First-principles data

When a sheet of SnVS2Se2 (fixed SnHfS2Se2 cell) is calculated with PBEsol, the density of states within about 0.2 eV of the Fermi level is 0.463 states/eV per atom, the spin polarisation near the Fermi level is 39.11 % and the largest spin moment on one atom is 0.667 μB.
We ran rev-vdW-DF2 on orthorhombic Ti2Nb3Mo3 (#25) (+1.2% (010) biaxial strain) and found that its density of states within about 0.2 eV of the Fermi level is 1.275 states/eV per atom.
We ran optB88-vdW on tetragonal LaRhSi3 (#107) and found that its density of states within about 0.2 eV of the Fermi level is 0.364 states/eV per atom.
When HfNbGe4 (F222) (+3% biaxial strain in the (001) plane, other dimensions held) is calculated with PBE, the density of states within about 0.2 eV of the Fermi level is 0.339 states/eV per atom, the energy relative to the unstrained cell is 22.65 meV/atom and the mean in-plane stress, positive in tension is 6.757 GPa.
We ran r2SCAN on trigonal MoRu (#164) and found that its density of states within about 0.2 eV of the Fermi level is 0.979 states/eV per atom.
When orthorhombic TiTaNbMo3 (#35) (shear strain of +1.5% between the [001] and [010] directions) is calculated with LDA, the density of states within about 0.2 eV of the Fermi level is 0.894 states/eV per atom, the energy relative to the unstrained cell is 1.125 meV/atom and the shear stress is 1.529 GPa.
When trigonal PtCoPd (#156) (fixed FeCoPd cell) is calculated with PBE, the density of states within about 0.2 eV of the Fermi level is 1.024 states/eV per atom, the mean Fermi velocity is 3.831 10⁵ m/s, the spin polarisation near the Fermi level is -60.06 % and the largest spin moment on one atom is 1.922 μB.
When CuO (Fm-3m) is calculated with PBE, the density of states within about 0.2 eV of the Fermi level is 0.761 states/eV per atom, the mean Fermi velocity is 4.533 10⁵ m/s, the shear modulus (Hill average) is 34.42 GPa, the Young's modulus (Hill average) is 97.03 GPa, the elastic constant C11 is 205.4 GPa and the elastic constant C12 is 164.9 GPa. When CuO (C2/c) is measured, the shear modulus is 47 GPa (polycrystal, measured elastic data extrapolated to full density) and the Young's modulus is 125 GPa (polycrystal, measured elastic data extrapolated to full density).
When MnFeCo3Ni3 (R-3m) (+0.8% biaxial strain in the (0001) plane) is calculated with r2SCAN, the density of states within about 0.2 eV of the Fermi level is 0.662 states/eV per atom, the spin polarisation near the Fermi level is -58.43 % and the largest spin moment on one atom is 3.375 μB.
When hexagonal HfReS2Se2 (#187) (+2.4% (0001) biaxial strain) is calculated with rev-vdW-DF2, the density of states within about 0.2 eV of the Fermi level is 0.396 states/eV per atom, the energy relative to the unstrained cell is 15.78 meV/atom and the mean in-plane stress, positive in tension is 4.924 GPa.
When monoclinic PtCo3Ge2Si2 (#6) (at 12 gigapascals) is calculated with rSCAN (remark: doubtful: the average over energy may be far from the value at the Fermi level itself, and can even change the other way), the density of states within about 0.2 eV of the Fermi level is 0.308 states/eV per atom.
We ran optB88-vdW on YHg (Pm-3m) (remark: doubtful: the average over energy may be far from the value at the Fermi level itself, and can even change the other way) and found that its density of states within about 0.2 eV of the Fermi level is 1.196 states/eV per atom.